DFT results

Crystal  Symmetry  Theory  Result  expt.
Na2InCrSe4  P2/m  r2SCAN  electron mass (along b) 0.52 m_e; electron mass (at 11° from a) 0.91 m_e; electron mass (at 11° from the normal to the ab plane) 1.8 m_e  -
MnGa2S4  P-42m  r2SCAN  formation energy -0.91 eV/atom  -
Mn4NiZnN2  P-6m2  r2SCAN  volume 11.4 Å³/atom  -
K2TlVO4  Pmmn  r2SCAN  computed least direct gap 3.78 eV; computed band gap with spin-orbit coupling 3.50 eV  -
C10H16O4  P-1  r²SCAN+SOC  valence spin splitting 0.00 meV; valence spin splitting coefficient α 0.00 eV Å; conduction spin splitting 0.00 meV; conduction spin splitting coefficient α 0.00 eV Å  -
ZrVGa  Pnma  r2SCAN  computed band gap 0.00 eV  -
TiAu4Al  Cmmm  r2SCAN  mean interband ε2 from 800 to 2500 nm 24  -
K2NpPuTe4  P2/m  r²SCAN+rVV10 shifted to the HSE06 gap  computed onset above band gap 0.02 eV; onset of direct absorption at 10 per μm 1.92 eV; direct absorption at 589 nm 11 per μm; efficiency of an ideal solar cell 0.5 μm thick by direct absorption 27.9 %  -
La2RhCu3As4  P-4m2  r2SCAN  nearest neighbours (Cu–As) 2.42 Å; nearest neighbours (Rh–As) 2.52 Å; nearest neighbours (La–Rh) 3.24 Å  -
Mg3Ga2S6  R3  r2SCAN  energy above hull 54 meV/atom; cohesive energy 3.84 eV/atom; density 2.64 g/cm³  -
CsK2Au3P2  R-3m  r²SCAN+rVV10  distance to the next valence band 0.00 eV  -
K2TeI6  P21/c  HSE06  computed band gap 2.17 eV  optical gap 1.38 eV (optical)